PET-OMAD-S (machine-learned potential) predicts that fluorite-type Al₂Pt [Fm-3m, No. 225] has a mean atomic volume of 17.1 Å3/atom. In experiments on it, the volume is 17.20 Å³/atom (diffraction). DFT (PBEsol) gives AlB2-type B₂Y (-1% uniaxial strain along [11-20]) (remark: without LO-TO splitting) a highest phonon wavenumber at q = 0 (without LO–TO splitting) of 654 1/cm. DFT (PBE) predicts that ordered W₀.₅Mo₀.₅Si₂ [P4/mmm, No. 123] has a mean atomic volume of 13.6 Å3/atom. DFT (PBEsol) predicts that α-Zr [P63/mmc] has an elastic constant C13 of 72.54 GPa, an elastic constant C33 of 172.8 GPa, an elastic constant C44 of 22.46 GPa, a Poisson's ratio (Hill) of 0.356, a longitudinal wave velocity of the polycrystalline aggregate of 4.572 km s⁻¹ and a polycrystalline shear wave velocity of 2.164 km s⁻¹. Experiment gives it a C13 of 65.3 GPa (single crystal, ultrasonic), a C33 of 165.17 GPa (hcp, single crystal, 298 K), a C44 of 32 GPa (single crystal, ultrasonic), a Poisson's ratio of 0.35 (298 K, grade 702, commercial purity), a longitudinal speed of sound of 4700 m/s and a transverse speed of sound of 2250 m/s (hexagonal, 298 K). DFT (PBEsol) gives ordered SnTe₀.₇₅Se₀.₂₅ [Pm-3m, No. 221] a compression modulus of 50 GPa. SCAN gives ordered Mg₀.₅Zn₀.₅O [P-4m2, No. 115] (remark: doubtful: it includes the strain energy of another functional's geometry) a formation enthalpy of -2.30 eV atom⁻¹. GLLB-SC gives cubic diamond (C) (-0.8% uniaxial strain along [001]) a hole effective mass (harmonic mean over directions) of 0.334 m_e. Measurements on unstrained C (diamond, Fd-3m) find a hole mass of 0.75 m_e (298 K). DFT-LDA gives CdSr [Pm-3m, No. 221] (+2.25% shear strain between [001] and [110]) a calculated band-gap energy of 0.00 eV. r2SCAN meta-GGA gives Hf₂Si₃Ti [P-3m1, No. 164] a formation enthalpy of -0.55 eV atom⁻¹. HSE06 hybrid DFT gives B3 BeS a calculated minimum vertical band gap of 6.833 eV. DFT (PBEsol) predicts that Au₄BiPb [F-43m, No. 216] has a mean atomic volume of 20.9 Å3/atom. DFT (PBEsol) gives Na3As-type Na₃P an effective mass of electrons of 0.08 m_e.